Computed values

HfZrGe2O8 (I-4m2) / SCAN / cell volume per atom 11.7 A^3/atom
PdZn, (101) film, about 9 Å thick, with Hg for the outermost Zn / DFT-PBEsol / calculated bandgap 0.00 eV
zinc-blende InAs (F-43m) / DFT-PBE / highest Γ-point phonon frequency of the simulation cell 198.0 1/cm
wurtzite GaP (P6_3mc), (11-20) surface, slab thickness = 3.9 Å / HSE06@PBE / calculated bandgap 2.75 eV [measured: GaP (P63mc): band gap 2.19 eV (nanostructure, film, 10 K, photoluminescence excitation)]